Within PBEsol, ordered BaAl₀.₅Ga₀.₅SiH (Cm) (remark: doubtful) is found to have a mean nearest-neighbor separation of 2.130 Å and an average distance from Ga to the nearest atom of 1.744 Å.

Within PBEsol, TiCu₂In (Fm-3m) (on the lattice of TiCu2Al) is found to have a B0 of 213 GPa.

Within PBEsol, rhombohedral BaTiO3 (R3m) (-3% uniaxial strain along [0001]) (remark: doubtful: the result may have an error that comes from the set-up or the analysis) is found to have an electron effective mass m* of 1.29 m_e. Measurements on unstrained BaTiO3 (P4mm) find an electron mass of 6.5 m_e.

Within PBEsol, TiNbN2 (P-6m2) is found to have an atomic volume of 10.1 Å³/atom.

stishovite (silica) (at 4 GPa) was studied in HSE06@PBE, where its calculated bandgap energy equals 7.76 eV. Measurements on SiO2 (P42/mnm) at ambient pressure find an optical gap of 8.75 eV (single crystal, 290 K, optical absorption threshold).

Within PBEsol, Ir (iridium) is found to have an atomic volume of 14.1 Å³/atom. Experimentally, it has a volume of 14.15 Å³/atom (diffraction).

Within PET-OMAD-S (machine-learned potential), antifluorite beryllium carbide (-1.6% biaxial strain in the (001) plane) is found to have an atomic volume of 6.5 Å³/atom. Experiment gives unstrained Be2C (Fm-3m) a volume of 6.77 Å³/atom (diffraction).

Within PBEsol, rocksalt strontium sulfide (+3.6% biaxial strain in the (001) plane, other dimensions held) is found to have a mean nearest-neighbor separation of 2.984 Å, a shortest center-to-vertex distance in the S coordination polyhedron of 2.984 Å and a maximum first-shell bond length around sulfur of 3.092 Å.

Within WC, YAu₂ (I4/mmm) (on the lattice of ScAu2) is found to have an electronic density of states near the Fermi level (within about 0.2 eV) of 0.332 states/eV per atom and an average Fermi velocity of 6.811 10⁵ m/s.

TaRhRu2 (P4/mmm) was studied in PBEsol, where its direction-averaged ρλ equals 5.807 10⁻¹⁶ Ω m², its basal-plane ρλ equals 5.788 10⁻¹⁶ Ω m², its ρλ figure of merit for c-axis transport equals 5.846 10⁻¹⁶ Ω m², its Poisson's ratio (Voigt–Reuss–Hill average) equals 0.284, its speed of sound (longitudinal, polycrystalline) equals 5.977 km s⁻¹ and its transverse elastic wave velocity in the polycrystal equals 3.282 km s⁻¹.

Within PET-OMAD-S (machine-learned potential), ZrCo2Si2 (Fmmm) is found to have a Hill shear modulus of 106.6 GPa, an isotropic Young's modulus in the Voigt–Reuss–Hill (VRH) scheme of 267.5 GPa, a max. Γ phonon freq. (computed cell) of 504.1 1/cm, a Poisson's ratio (Voigt–Reuss–Hill average) of 0.255, a speed of sound (longitudinal, polycrystalline) of 6.953 km s⁻¹ and a transverse elastic wave velocity in the polycrystal of 3.987 km s⁻¹.

ordered Cd₀.₅Zn₀.₅S (P-4m2) was studied in PBEsol (remark: without LO-TO splitting), where its highest Γ-point phonon frequency equals 307 1/cm.

SnOS (P2₁3) was studied in PBEsol (remark: doubtful: the gap is so narrow that the bands may be inverted), where its directionally averaged hole effective mass (harmonic mean) equals 1.295 m_e.

Within revPBE, ordered CaTe₀.₇₅S₀.₂₅ (Pm-3m) is found to have an electron effective mass m* of 0.35 m_e.

Within r2SCAN, GaBNP (P3m1) (-3% biaxial strain in the (0001) plane) is found to have an atomic volume of 11.2 Å³/atom.

gamma titanium aluminide was studied in PBEsol, where its C13 equals 91.57 GPa, its C33 equals 176.1 GPa, its C44 equals 120.5 GPa, its ħω_p (directional average) equals 4.913 eV, its ħω_p,ab equals 5.076 eV and its free-carrier plasma energy in the c direction equals 4.572 eV.

Within WC, YAl₂ (yttrium dialuminide) (Fd-3m) is found to have an electronic density of states near the Fermi level (within about 0.2 eV) of 0.595 states/eV per atom.

Within PBEsol, BaAu₂ (P6/mmm) is found to have a basal-plane ρλ of 19.27 10⁻¹⁶ Ω m² and a ρλ figure of merit for c-axis transport of 35.08 10⁻¹⁶ Ω m².

Within revPBE+D3(BJ), wurtzite boron phosphide (P6₃mc) is found to have an electron effective mass m* of 0.34 m_e. As measured, BP (zincblende, F-43m) has an electron mass of 0.67 m_e (300 K).

LaGa2 (P6/mmm) (on the lattice of YGa2) was studied in PBE+rVV10L, where its electronic density of states near the Fermi level (within about 0.2 eV) equals 0.620 states/eV per atom and its average Fermi velocity equals 4.215 10⁵ m/s.

hcp silver was studied in LDA, where its atomic volume equals 16.0 Å³/atom. Experimentally, it has a volume of 17.81 Å³/atom (diffraction).

Within LDA, magnesite (MgCO3) (R-3c) (+0.8% biaxial strain in the (10-10) plane) is found to have a strain energy of 0.834 meV/atom and a direction-averaged in-plane stress σip (positive for tension) of 1.803 GPa.

ordered PbTe₀.₂₅Se₀.₇₅ (Pm-3m) was studied in PBEsol, where its B0 equals 51 GPa.

C15 TaV2 (Fd-3m) was studied in PBEsol, where its bulk resistivity at room temperature equals 86.8 μΩ cm.